{"compound": "LiInO2", "space_group": "I41/amd", "system": "(001)-plane biaxial strain: +3.6%", "method": "PBEsol", "lowest optical-branch frequency at the BZ center (negative for an imaginary mode) [cm^-1]": 134.7, "mean high-frequency relative permittivity": 4.577, "direction-averaged n(0)": 2.139, "birefringence Δn (n_e − n_o)": -0.045}
{"compound": "ZrSiC2", "space_group": "P63mc", "system": "under uniaxial strain of -2.25% in the [0001] direction, other dimensions fixed", "method": "r2SCAN", "effective mass of electrons [mₑ]": 0.51}
{"compound": "ordered Mg1.5Cd1.5As2", "space_group": "P-42m", "method": "PBE0", "calculated smallest direct gap [eV]": 1.159}
{"compound": "LiLa2RuO6", "space_group": "P21/c", "system": "-1.5% biaxial strain in the (010) plane", "method": "TPSS", "orientationally averaged effective hole mass (harmonic average) [mₑ]": 2.226, "largest local magnetic moment (spin contribution) [μB]": 1.914, "lab value": "unstrained LiLa2RuO6 (P21/c): ordered moment 2.2 μB (powder, for Ru, neutron diffraction)"}
{"compound": "CuAl2-type CrSb2", "space_group": "I4/mcm", "system": "FM spin arrangement", "method": "AM05", "remark": "doubtful: it includes the strain energy of another functional's geometry", "enthalpy of formation [eV atom⁻¹]": 0.12}
{"compound": "Sr3GeSe4", "space_group": "Pm-3m", "method": "PBE", "remark": "doubtful: it includes the strain energy of another functional's geometry", "enthalpy of formation [eV atom⁻¹]": -1.50}
{"compound": "ordered PbZr0.5Ti0.5O3", "space_group": "P4/mcc", "method": "SevenNet-0+D3(BJ) (machine-learned potential)", "atomic volume [Å^3/atom]": 13.3}
{"compound": "NbP", "space_group": "Fm-3m", "method": "r2SCAN", "remark": "doubtful: it includes the strain energy of another functional's geometry", "enthalpy of formation [eV atom⁻¹]": -0.69}
{"compound": "BaMnPbAs", "space_group": "Imm2", "method": "r2SCAN", "total density of states (TDOS) at E_F [states/eV per atom]": 0.373, "largest local magnetic moment (spin contribution) [μB]": 3.973}
{"compound": "alpha-quartz GeO2", "space_group": "P3121", "method": "rigid-ion Morse (force field)", "remark": "without LO-TO splitting", "highest-frequency Γ mode without LO–TO splitting [cm^-1]": 1041, "lab value": "highest zone-centre phonon 960 cm⁻¹ (Raman)"}
{"compound": "FeNiB2", "space_group": "Pmc21", "system": "(001)-plane biaxial strain: +2.25%", "method": "revPBE", "calculated bandgap energy [eV]": 0.00}
{"compound": "ordered Zr0.25Ti0.75O2", "space_group": "P-4m2", "method": "GW (G₀W₀@PBE)", "calculated bandgap energy [eV]": 3.65}
{"compound": "Ba2HfS4", "space_group": "I4/mmm", "system": "+1.5% biaxial strain in the (100) plane", "method": "r2SCAN", "calculated bandgap energy [eV]": 1.07}
{"compound": "ferruccite (NaBF4)", "space_group": "Cmcm", "system": "+2% biaxial strain in the (001) plane", "method": "PBE", "ε_zz (z normal to the (001) plane) [%]": -0.599}
{"compound": "Li2Y", "space_group": "Fd-3m", "method": "LDA", "lattice parameter along the a axis [angstrom]": 8.053, "density [g/cm^3]": 2.614, "mean nearest-neighbour distance [angstrom]": 3.011}
{"compound": "rock-salt ZrC", "space_group": "Fm-3m", "method": "PBEsol", "density [g/cm^3]": 6.758, "mean nearest-neighbour distance [angstrom]": 2.332, "lattice parameter along the a axis [angstrom]": 4.664, "mean C-site bond distance (CN = 6) [angstrom]": 2.332, "lab value": "density 6.59 g/cm³ (B1 (NaCl)), a = 4.69 Å (face-centred cubic)"}
{"compound": "NiZnO2", "space_group": "R-3m", "method": "LDA", "magnetic moment [μ_B/atom]": 0.45}
{"compound": "NiCuSi4", "space_group": "P4/mmm", "system": "at 6 GPa", "method": "revTPSS", "remark": "doubtful", "average DOS within approximately ±0.2 eV of the Fermi level [states/eV per atom]": 0.351}
{"compound": "MnZnSe2", "space_group": "P3m1", "system": "(11-20)-plane biaxial strain: -2.4%", "method": "PBEsol", "remark": "doubtful: the gap is so narrow that the bands may be crossed or inverted", "calculated bandgap energy [eV]": 0.07}
{"compound": "Ba3ZrTi2O9", "space_group": "Pmm2", "system": "at p = 5 GPa", "method": "PBEsol", "calculated smallest direct gap [eV]": 2.449}
{"compound": "NbWTi2O8", "space_group": "Pm", "system": "(001)-plane biaxial strain: -1%", "method": "r2SCAN", "lattice parameter along the a axis [angstrom]": 4.716, "unit-cell parameter b [angstrom]": 2.870, "c-axis lattice parameter [angstrom]": 9.637, "density [g/cm^3]": 6.371, "mean nearest-neighbour distance [angstrom]": 1.946, "shortest center-to-vertex distance in the W coordination polyhedron [angstrom]": 1.927}
{"compound": "AgSn2As2", "space_group": "R-3m", "method": "r2SCAN", "atomic volume [Å^3/atom]": 23.8}
{"compound": "ordered Ge0.875Si0.125", "space_group": "Amm2", "system": "+6.75% shear, axes [001] and [100]", "method": "PET-OMAD-S (machine-learned potential)", "E_strained − E_unstrained [meV atom⁻¹]": 16.24, "shear stress [GPa]": 3.362}
{"compound": "Mg2TiZrO6", "space_group": "R3", "method": "PBEsol", "remark": "doubtful", "effective mass of electrons [mₑ]": 3.55}